Computed values

- ordered In₀.₅Ga₀.₅N [No. 156], -1% uniaxial strain along [0001]: DFT-r2SCAN a 3.374 Å, unit-cell edge length c 5.455 Å, ρ 6.563 g cm⁻³, mean NN distance 1.993 Å, minimum first-shell coordination distance d_min of Ga 1.919 Å, longest Ga–X distance (X = first-shell neighbor) 2.031 Å
- barium zinc oxide BaZnO₂ [No. 152], -2.4% uniaxial strain along [0001]: r²SCAN+SOC energy relative to the unstrained structure 2.778 meV per atom, uniaxial normal stress (compression negative) -2.211 GPa
- intermetallic HfRhNiSn [No. 216]: DFT-HSE06 bulk modulus 182 GPa
- intermetallic PdPtAgAl [No. 139], on the lattice of PdPtAgGa: DFT-r2SCAN lowest zone-center optical phonon frequency (negative if imaginary) 82.66 cm-1
- MgTiPtCu [F-43m]: EAM (force field) lowest zone-center optical phonon frequency (negative if imaginary) 130.1 cm-1
- intermetallic WPtCd [No. 129], -3% biaxial strain in the (001) plane: DFT-PBEsol electronic density of states near the Fermi level (within about 0.2 eV) 0.397 states/eV per atom, energy relative to the unstrained structure 38.87 meV per atom, average in-plane stress (σxx + σyy)/2 (tensile > 0) -13.09 GPa
- MgGeN₂ [No. 156]: AM05 bulk modulus 137 GPa
- La3InS [Pm-3m]: DFT-HSE06 lowest zone-center optical phonon frequency (negative if imaginary) 35.95 cm-1
- titanium indium aluminum carbide Ti₂InAlC [No. 123], on the lattice of Sc2InAlC: DFT-PBEsol electronic density of states near the Fermi level (within about 0.2 eV) 0.970 states/eV per atom, orientationally averaged unscreened plasma frequency 3.592 eV, bare in-plane plasma frequency ωp,ab 3.626 eV, Drude ħω_p (c-axis component) 3.524 eV, (ρλ)_avg over directions 12.09 10⁻¹⁶ Ω m², ρλ figure of merit for basal-plane transport 12.63 10⁻¹⁶ Ω m²
- TiCr3N4 [Pm-3m]: BEEF-vdW (remark: not the ground state; doubtful: the cell and its end members may not have kept one structure) enthalpy of mixing ΔH_mix from the Fm-3m end members TiN and CrN -40.85 meV per atom
- tantalum germanide TaGe [No. 187]: HSE12s+SOC theoretical E_gap 0.00 eV
- titanium indium nitride Ti₇InN₂ [No. 225]: DFT-r2SCAN average volume per atom 14.5 Å³ per atom
- InAl₅As₄Bi₂ [No. 156]: PET-OMAD-S (machine-learned potential) elastic constant C44 20.31 GPa, polycrystalline Poisson's ratio ν (Hill average) 0.318, longitudinal wave velocity of the polycrystalline aggregate 4.059 km/s, transverse acoustic velocity vT in polycrystalline form 2.097 km/s, Debye characteristic temperature from elastic data 234.9 K
- Zr3W2 [I4/mmm], on the lattice of Ta3W2: DFT-PBEsol lowest zone-center optical phonon frequency (negative if imaginary) 69.99 cm-1
- silver aluminum silicide AgAl₄Si [No. 166]: PET-OMat-S (machine-learned potential) elastic constant C44 21.79 GPa, polycrystalline Poisson's ratio ν (Hill average) 0.350, longitudinal wave velocity of the polycrystalline aggregate 5.386 km/s, transverse acoustic velocity vT in polycrystalline form 2.589 km/s, Debye characteristic temperature from elastic data 327.6 K
- titanium aluminum silicide TiAl₂Si [No. 139], on the lattice of ZrAl2Si: DFT-PBEsol electrical resistivity at 300 K 42.9 micro-ohm cm
- indium gallium nitride In₂GaN₃ [No. 164], -1.5% uniaxial strain along [0001]: PET-OMat-S+D3(BJ) (machine-learned potential) average volume per atom 11.6 Å³ per atom
- Lu₂HfZrN₂O₄ [No. 5]: rev-vdW-DF2 (remark: doubtful: it includes the strain energy of another functional's geometry) formation energy from the elements -2.95 eV per atom
- beryllium mercury sulfide BeHgS₂ [No. 160]: PET-MAD-S 1.6 (machine-learned potential) bulk modulus 68 GPa
- intermetallic TiMnRhPb [No. 216]: vdW-DF3-opt1 (remark: without LO-TO splitting) highest-frequency Γ mode without LO–TO splitting 218 cm-1
- lithium barium indium antimonide LiBaInSb₂ [No. 119]: LAK (remark: doubtful: it includes the strain energy of another functional's geometry) formation energy from the elements -0.73 eV per atom
- magnesium cadmium iodide Mg₂CdI₆ [No. 12]: r²SCAN+D3(BJ) (remark: doubtful) directionally averaged hole effective mass (harmonic mean) 0.762 mₑ
- YNbO4 [P21/c]: AM05 average volume per atom 13.2 Å³ per atom; vs measured: YNbO4 (C2/c): volume = 12.36 Å³/atom (diffraction)
- lanthanum scandium sulfide La₃ScS [No. 221]: r²SCAN-L formation energy from the elements -0.73 eV per atom